DFT results

Ho2S3 (R-3c); r2SCAN+rVV10; volume per atom: 24.6 A^3/atom
YScSe₃ (No. 62); r2SCAN+rVV10; volume per atom: 24.0 A^3/atom
PbS (lead sulfide) (No. 160); GGA-PBE; volume per atom: 43.0 A^3/atom; vs experimental value: PbS (Fm-3m): volume 26.15 Å³/atom (diffraction)
spinel Y2CdSe4 (Fd-3m); r²SCAN; volume per atom: 28.8 A^3/atom
BaCdO₂ (No. 194); r²SCAN; volume per atom: 22.9 A^3/atom; vs experimental value: BaCdO2 (Pnma): volume 16.86 Å³/atom (diffraction)
CrI₂ (chromium(II) iodide) (No. 60); r2SCAN+rVV10; volume per atom: 31.2 A^3/atom; vs experimental value: CrI2 (Cmc21): volume 33.43 Å³/atom (diffraction)
Cs₂ReO₂F₄ (No. 12); r²SCAN; volume per atom: 18.9 A^3/atom
ScCoAl₅ (No. 139); r²SCAN; volume per atom: 16.1 A^3/atom
Hf(AsO4)Cl (C2/m); r²SCAN; volume per atom: 13.9 A^3/atom
Na₃Cu₂Te₃ (No. 12); r2SCAN+rVV10; volume per atom: 23.9 A^3/atom
Ba₅In₃ (No. 140); r2SCAN+rVV10; volume per atom: 44.9 A^3/atom
Er₁₁Au₃ (No. 11); GGA-PBEsol; volume per atom: 25.9 A^3/atom
VW₃ (No. 225); r²SCAN; volume per atom: 15.2 A^3/atom
K₄BaTe₃ (No. 140); GGA-PBE; volume per atom: 41.1 A^3/atom
NiPt5Ga2 (I4/mmm); r²SCAN; volume per atom: 14.4 A^3/atom
palladium cobaltate delafossite; r2SCAN+U; volume per atom: 10.3 A^3/atom
CrH₃ (chromium trihydride) (No. 167); r²SCAN; volume per atom: 8.0 A^3/atom
DyNi₄In (No. 216); GGA-PBE; volume per atom: 14.6 A^3/atom
Na₂HfF₆ (sodium hexafluorohafnate) (No. 70); r²SCAN; volume per atom: 13.6 A^3/atom
Mn₅Co₁₀Sn₂Sb₃ (No. 12); r²SCAN; volume per atom: 13.2 A^3/atom
lithium tungstate-IV (No. 15); r²SCAN; volume per atom: 10.0 A^3/atom; vs experimental value: volume 10.36 Å³/atom (diffraction)
EuAl₂C₂ (No. 164); GGA-PBE; volume per atom: 13.6 A^3/atom
Sr₂CdSb₂ (No. 36); HSE; volume per atom: 34.1 A^3/atom
ZnAl2Se4 (I-4); r2SCANh; volume per atom: 24.1 A^3/atom; vs experimental value: volume 23.58 Å³/atom (diffraction)